Crystal	Symmetry	System	Theory	Remark	Result	experiment
In2AsPS2	#6	-	HSE06	doubtful: it includes the strain energy of another functional's geometry	energy of mixing from InAsS and InPS in the P21/m structure 0.889 meV/atom	-
BaCaCoWO6	#216	-	PBEsol	doubtful: the cell and its end members may not have kept one structure	energy of mixing from Ba2CoWO6 and Ca2CoWO6 in the Fm-3m structure 14.88 meV/atom	-
Sr2MoO5	#12	Mo-site Cr (Cr_Mo), 1 out of 4	HLE17	doubtful	theoretical widest gap near the Fermi level 1.184 eV	-
wolframite-type GaTaO4	P2/c	Pt substituting for Ga, 25% Pt	DD-r2SCANH	doubtful	theoretical widest gap near the Fermi level 2.055 eV	undoped GaTaO4 (P2/c): band gap 4.61 eV (powder, diffuse reflectance)
V3Mo2Ru	Cmmm	-	PBEsol	-	elastic Debye temperature 477.8 K	-
RuOsTe4	#10	-	SG4	-	theoretical smallest direct gap 0.968 eV	-
SnWMoSe5S	#8	-	SOGGA	doubtful: it includes the strain energy of another functional's geometry	energy of mixing from SnWMoS6 and SnWMoSe6 in the Cm structure -8.875 meV/atom	-
CaTeO4	#13	Ca-site Sb (Sb_Ca), 1 out of 8	r2SCAN	-	lattice constant a 5.194 Å; lattice constant b 5.772 Å; lattice constant c 5.308 Å; mean distance from the doped site to its 6 nearest neighbours 2.278 Å; change in volume per atom 0.438 %	-